Computed values

HSE06@PBE run on α-AlF₃, (0001) plane strained biaxially by +2% finished: calculated electronic band gap = 9.99 eV [measured: unstrained AlF3 (R-3c): band gap = 11.0 eV (approximate value)]
GGA-PBEsol run on TiO₂ (P4₂/nmc), under 4 GPa finished: electron band mass = 0.67 mₑ [measured: TiO2 (anatase, I41/amd) at ambient pressure: electron mass = 1 m_e (single crystal)]
GGA-PBE run on Cs₂HgS₂ (Pbam) finished: electron band mass = 0.53 mₑ
PBE+D3(BJ) run on InTe (C2/m) finished: V/N = 30.5 A^3/atom [measured: InTe (Fm-3m): volume = 29.22 Å³/atom (diffraction)]
AM05 run on galena (PbS) (Fm3̄m), under 1 GPa finished: electron band mass = 0.14 mₑ [measured: PbS (Fm-3m): electron mass = 0.16 m_e (300 K, n-type, 1-17e17 cm-3, apparent Faraday mass assuming spherical energy surfaces, Faraday rotation)]
GGA-PBE run on SrCaF4 (P4/mmm) (remark: without LO-TO splitting) finished: highest phonon wavenumber at q = 0 (without LO–TO splitting) = 361 1/cm
PET-OMAD-S (machine-learned potential) run on t-ZrO₂, uniaxial [100] strain of -1.6% finished: elastic strain energy = 2.225 meV/atom, uniaxial normal stress (compression negative) = -3.998 GPa
HSE06@PBE run on Ge₂N₂O (Cmc2₁) finished: calculated electronic band gap = 4.29 eV
r²SCAN run on RhGe (Pnma), +2.4% uniaxial strain along [100] finished: V/N = 15.2 A^3/atom [measured: unstrained RhGe (Pnma): volume = 15.01 Å³/atom (diffraction)]
LDA run on Sc₂ZrSiO₇ (Cmc2₁) finished: electron band mass = 3.42 mₑ
LDA run on GeBi₂Sb₂S₇ (P3m1) finished: calculated direct band gap = 0.383 eV
GGA-PBE run on VS₂, freestanding sheet, biaxial strain ε_∥ = +3% finished: magnetization M = 0.33 μ_B/atom
GGA-PBE run on LiHgSn (P63/mmc) finished: V/N = 23.3 A^3/atom
r²SCAN+D3(BJ) run on CuSn₂ZnO₄ (P4mm) finished: DOS within ~0.2 eV of E_F = 0.209 states/eV per atom
GGA-PBEsol run on ordered SnS₁.₂₅Se₀.₇₅ (Cm), -2.4% equibiaxial strain in (001), other strain components zero finished: nearest-neighbor distance averaged over all atoms = 2.588 angstrom, minimum first-shell distance around Sn = 2.548 angstrom, distance from Sn to its farthest first-shell neighbor = 2.683 angstrom
MACE-MPA-0 (machine-learned potential) run on Ba3Zr2S7 (I4/mmm) finished: E_form = -1.86 eV/atom
WC run on NbSiC₂ (P3m1), 38% unlike-species pairs, P3m1 ordering (remark: doubtful: it includes the strain energy of another functional's geometry) finished: E_form = 0.09 eV/atom
PET-OMat-S (machine-learned potential) run on ordered W₀.₂₅Mo₀.₇₅N (P3m1), 12% unlike-species pairs, P3m1 ordering (remark: without LO-TO splitting) finished: highest phonon wavenumber at q = 0 (without LO–TO splitting) = 612 1/cm
GGA-PBEsol run on fluorite-type PtAl₂ (Fm3̄m) finished: length of lattice vector a = 5.896 angstrom, D_calc = 8.070 g/cm³, nearest-neighbor distance averaged over all atoms = 2.553 angstrom [measured: a = 5.922 Å (cubic), density = 7.963 g/cm³ (X-ray)]
PBE+D3(BJ) run on WMoS₃Te (P3m1), -4.5% equibiaxial strain in (0001), other strain components zero finished: elastic strain energy = 70.50 meV/atom, average of the two in-plane principal stresses (tension taken as positive) = -14.54 GPa
GGA-PBEsol run on TaW₇ (C2/m), (001) plane strained biaxially by -1.5% finished: length of lattice vector a = 10.35 angstrom, b-axis lattice constant = 8.822 angstrom, c-axis lattice parameter = 2.783 angstrom, D_calc = 19.48 g/cm³, nearest-neighbor distance averaged over all atoms = 2.691 angstrom, minimum first-shell distance around W = 2.684 angstrom
SCAN run on rock-salt NaH, (001) plane strained biaxially by +0.5% finished: calculated direct band gap = 5.219 eV
GGA-PBE run on ordered GeS₀.₅Te₀.₅ (Pm), (100) plane strained biaxially by +1.6% finished: distance from Te to its farthest first-shell neighbor = 3.245 angstrom, strain component in the direction normal to (100) = -0.785 %
GGA-PBE run on Zr₂Nb₂MoC₅ (R3̄m), +3% equibiaxial strain in (112̄0), other strain components zero finished: DOS within ~0.2 eV of E_F = 0.371 states/eV per atom, elastic strain energy = 39.95 meV/atom, average of the two in-plane principal stresses (tension taken as positive) = 17.13 GPa
GLLB-SC run on PtZrTiS6, sheet, +1.5% biaxial strain in its plane finished: reciprocal of the direction-averaged inverse hole effective mass = 0.464 mₑ
PET-OMat-S (machine-learned potential) run on Fe₃Ni₂ (P4/mmm), (001) plane strained biaxially by +2.4% finished: V/N = 11.6 A^3/atom
LDA run on 15R-SiC, (0001) plane strained biaxially by +1.2% finished: reciprocal of the direction-averaged inverse hole effective mass = 0.541 mₑ [measured: unstrained SiC (4H, P63mc): hole mass = 1 m_e (300 K)]
r²SCAN run on NbAg (Pmma), lattice fixed to that of MoAg finished: nearest-neighbor distance averaged over all atoms = 2.683 angstrom, average Nb-site bond length (12 nearest neighbors) = 2.856 angstrom
GGA-PBE run on CsKTeCl₆ (F4̄3m), uniaxial [110] strain of -2% finished: D_calc = 2.915 g/cm³, nearest-neighbor distance averaged over all atoms = 2.805 angstrom, minimum first-shell distance around Cl = 2.559 angstrom, distance from Cl to its farthest first-shell neighbor = 2.565 angstrom, average lateral strain = 0.551 %
PBE0@PBE run on CdSn₅O₆, freestanding sheet, lattice fixed to that of MgSn₅O₆ (remark: doubtful) finished: E_vac − E_CBM = 2.90 eV
SevenNet-l3i5 (machine-learned potential) run on Cu₂Ag₄GaSi (R3̄m) finished: E_form = 0.11 eV/atom
GGA-PBEsol run on CdLiBi (P4/nmm) finished: lowest zone-center optical phonon frequency (negative if imaginary) = 35.19 1/cm